W2BS2 (P63/mmc) by DFT-r2SCAN => calculated VBM–CBM gap 0.00 eV
KTaO3 (Pm-3m) by DFT-HSE06 => calculated VBM–CBM gap 3.58 eV [experiment: band gap = 3.5 eV (powder, diffuse reflectance)]
BaAg4S3 (R-3c) by DFT-HSE06 => calculated VBM–CBM gap 2.09 eV
B2 PdAl (Pm-3m) by DFT-r2SCAN => calculated VBM–CBM gap 0.00 eV